DFT results

| Crystal | Symmetry | Case | Method | Remark | Result | measured |
|---|---|---|---|---|---|---|
| orthorhombic CsO (cesium peroxide) | Immm | - | HSE06@PBE | - | theoretical bandgap 3.4 eV | - |
| rhombohedral AsPb₅ | R32 | with the lattice vectors of Pb₅Sb | SCAN | - | theoretical bandgap 0.0 eV | - |
| monoclinic N₂OSiZr | Cc | - | rev-vdW-DF2 | - | effective mass of electrons 2.44 mₑ | - |
| hexagonal AlGd₃MgS₇ | P6₃ | - | PBE+U | - | net spin moment 1.8 Bohr magnetons per atom | - |
| beta-Si3N4 | P63/m | - | PBE+D3 | - | formation energy per atom -1.2 eV/atom | formation enthalpy -828 kJ/mol (powder, 298.15 K, fluorine combustion calorimetry) |
| FePS₄ | - | two-dimensional (2D) nanosheet | DFT-LDA | - | average nearest-neighbor distance 2.194 Å; vertical distance between the top and bottom atoms 2.603 Å; a-axis lattice constant 6.175 Å; unit-cell parameter b 11.30 Å; mean distance between the iron site and the 6 closest atoms 2.217 Å | - |
| KF | Fm-3m | +0.5% uniaxial strain along [111] | PBE+D3(BJ) | - | total energy per atom referenced to zero strain 0.052 meV atom⁻¹; uniaxial stress (+ tensile, − compressive) 0.177 GPa | - |
| Bi₂GeTe₄ | - | two-dimensional (2D) nanosheet, biaxial strain ε∥ = -1% | GGA-PBEsol | without LO-TO splitting | ω_max(Γ) 186 cm⁻¹ | - |
| MgZnO2 | Cm | - | GGA-PBE | - | formation energy per atom -2.0 eV/atom | - |
| HfWCo2Si2 | Pmc21 | - | GGA-PBE | - | a-axis lattice constant 3.685 Å; unit-cell parameter b 7.052 Å; lattice constant c 6.206 Å; theoretical density 11.05 g/cm3; average nearest-neighbor distance 2.395 Å | - |
| monoclinic GeMgO₂ | Cm | - | DFT-LDA | doubtful: it includes the strain energy of another functional's geometry | formation energy per atom -2.1 eV/atom | - |
| trigonal As₂In₆P₃Sb | P3m1 | - | PBE0 | - | theoretical bandgap 0.4 eV | - |
| cubic lead titanate | - | initial space group: Pm-3m | GW (G₀W₀@PBE) | - | theoretical bandgap 3.0 eV | - |
| hexagonal PbTe₂Zn | P6₃mc | - | r2SCAN+rVV10 | without LO-TO splitting | ω_max(Γ) 189 cm⁻¹ | - |
| Al4Se3S | P3m1 | - | HSE06 hybrid DFT | - | theoretical min. direct gap 3.134 eV | - |
| ZnTiPt2 | Fm-3m | - | r2SCAN meta-GGA | - | formation energy per atom -0.8 eV/atom | - |
| CaF2-type cobalt disilicide | - | +0.8% isotropic strain within the (001) plane | GGA-PBEsol | without LO-TO splitting | ω_max(Γ) 349 cm⁻¹ | - |
| face-centered cubic cobalt | - | under uniaxial strain of -0.75% in the [111] direction | MEAM (force field) | - | total energy per atom referenced to zero strain 0.546 meV atom⁻¹; uniaxial stress (+ tensile, − compressive) -2.111 GPa | - |
| tetragonal GeMgMn | P4/nmm | under uniaxial strain of -1.5% in the [001] direction | LAK | - | electronic density of states near the Fermi level (within about 0.2 eV) 0.407 states/eV per atom; spin polarisation of the electronic states near the Fermi level 0.41 %; largest on-site spin moment 3.405 Bohr magnetons | unstrained GeMgMn (P4/nmm): ordered moment 2.9 μB (powder, for Mn, 2 K, neutron diffraction) |
| Li2F | P-3m1 | -0.8% uniaxial strain along [11-20] | SCAN | - | theoretical bandgap 0.0 eV | - |
| CsCl-type silver fluoride | - | +2% isotropic strain within the (001) plane | SCAN | - | average volume per atom 13 Å³/atom | unstrained AgF (Fm-3m): volume 14.89 Å³/atom (diffraction) |
| L10 CoPt | - | - | GGA-PBEsol | not the ground state | net spin moment 0.0 Bohr magnetons per atom | net moment 1.2 μB/atom |
| HfNbN2 | P4/mmm | - | r2SCAN meta-GGA | - | electronic density of states near the Fermi level (within about 0.2 eV) 0.433 states/eV per atom; Fermi velocity averaged over the Fermi surface 8.439 10⁵ m/s | - |
| hexagonal Al₅Ta | P6₃22 | - | GGA-PBE | doubtful | electronic density of states near the Fermi level (within about 0.4 eV) 0.472 states/eV per atom | - |
| tetragonal LiTaO₃ (lithium tantalate) | P4/mbm | - | AM05 | - | theoretical min. direct gap 2.659 eV | LiTaO3 (R3c): smallest direct gap 4.9 eV (298 K) |
| NaCl-type calcium telluride | - | - | GGA-PBE | - | theoretical density 4.250 g/cm3; average nearest-neighbor distance 3.200 Å; a-axis lattice constant 6.399 Å; mean distance between the calcium site and the 6 closest atoms 3.200 Å | density 4.33 g/cm³ (B1), a = 6.358 Å (cubic) |
| trigonal Bi₃GeSbTe₇ | P3m1 | +1.2% isotropic strain within the (0001) plane | r2SCAN+rVV10 | - | theoretical bandgap 0.6 eV | - |
| monoclinic BiS₂Se₂Ta | Cm | under uniaxial strain of +3% in the [010] direction | PBE+D3(BJ) | - | average volume per atom 24 Å³/atom | - |
| orthorhombic Cu₂LiNaO₂ | Immm | - | GGA-PBEsol | - | a-axis lattice constant 4.476 Å; unit-cell parameter b 8.233 Å; lattice constant c 8.656 Å; theoretical density 3.936 g/cm3; average nearest-neighbor distance 1.916 Å | - |
| L11 PtCu | R-3m | at 12 GPa | rVV10 | - | electronic density of states near the Fermi level (within about 0.2 eV) 0.428 states/eV per atom; Fermi velocity averaged over the Fermi surface 7.375 10⁵ m/s | - |
| cubic calcium titanate | - | - | GGA-PBE | - | a-axis lattice constant 3.880 Å; theoretical density 3.865 g/cm3; average nearest-neighbor distance 2.101 Å; shortest O–neighbor distance in the first coordination shell 1.940 Å; first-shell O bond distance (max.) 1.940 Å | a = 3.81 Å (perovskite (E2_1), indexed as cubic perovskite type); CaTiO3 (Pnma): density 4 g/cm³ |
| orthorhombic ordered Sn₀.₅Ge₀.₅O₂ | Cmmm | - | GLLB-SC | - | theoretical min. direct gap 2.419 eV | - |